DFT results

When Sb4AlNAs4 (I-4) is calculated with r2SCAN (remark: without LO-TO splitting), the highest-frequency Γ mode without LO–TO splitting is 390 cm^-1.
When Rb2SeCl4IBr (I4mm) is calculated with r2SCAN (remark: without LO-TO splitting), the highest-frequency Γ mode without LO–TO splitting is 264 cm^-1.
We ran LDA on 1T-palladium diselenide (+2% strain along the [0001] axis, no transverse cell relaxation) (remark: without LO-TO splitting) and found that its highest-frequency Γ mode without LO–TO splitting is 229 cm^-1. When unstrained PdSe2 (orthorhombic puckered pentagonal layered, Pbca) is measured, the highest zone-centre phonon is 271.5 cm⁻¹ (300 K, Raman).
When HfNbSe2Te2 (P-3m1) is calculated with rVV10 (remark: without LO-TO splitting), the highest-frequency Γ mode without LO–TO splitting is 256 cm^-1.
We ran HSE06 on CaCuTeF (P4/nmm) (+1.5% (001) biaxial strain) (remark: without LO-TO splitting) and found that its highest-frequency Γ mode without LO–TO splitting is 272 cm^-1.
We ran LDA on Sn2BiSbSe5 (R3m) (remark: without LO-TO splitting) and found that its highest-frequency Γ mode without LO–TO splitting is 197 cm^-1.
We ran PET-OMat-S (machine-learned potential) on Ga5PAs2Sb2 (Imm2) (remark: without LO-TO splitting) and found that its highest-frequency Γ mode without LO–TO splitting is 314 cm^-1.
When AuPbSb (F-43m) is calculated with r2SCAN (remark: without LO-TO splitting), the highest-frequency Γ mode without LO–TO splitting is 82 cm^-1.
When In2AlBSb4 (Amm2) is calculated with PBEsol (remark: without LO-TO splitting), the highest-frequency Γ mode without LO–TO splitting is 475 cm^-1.
We ran LDA on L12 Pt3Ag (+2.4% (001) biaxial strain) (remark: without LO-TO splitting) and found that its highest-frequency Γ mode without LO–TO splitting is 218 cm^-1.
When SrPbC4N4S4 (C2) is calculated with PBEsol (remark: without LO-TO splitting), the highest-frequency Γ mode without LO–TO splitting is 2039 cm^-1.
We ran r2SCAN on Li2TlPO4 (I-42m) (-1.5% strain along the [100] axis, no transverse cell relaxation) (remark: without LO-TO splitting) and found that its highest-frequency Γ mode without LO–TO splitting is 991 cm^-1.
When Au3AgCu2 (P4/mmm) is calculated with HSE06 (remark: without LO-TO splitting), the highest-frequency Γ mode without LO–TO splitting is 186 cm^-1.
We ran PBEsol on In5GaP4Sb2 (C222) (+1% strain along the [010] axis, no transverse cell relaxation) (remark: without LO-TO splitting) and found that its highest-frequency Γ mode without LO–TO splitting is 317 cm^-1.
We ran SevenNet-l3i5 (machine-learned potential) on RuAuBi2O6 (R3) (remark: without LO-TO splitting) and found that its highest-frequency Γ mode without LO–TO splitting is 492 cm^-1.
When Hf2W (C2/m) is calculated with PET-OMat-S (machine-learned potential) (remark: without LO-TO splitting), the highest-frequency Γ mode without LO–TO splitting is 167 cm^-1.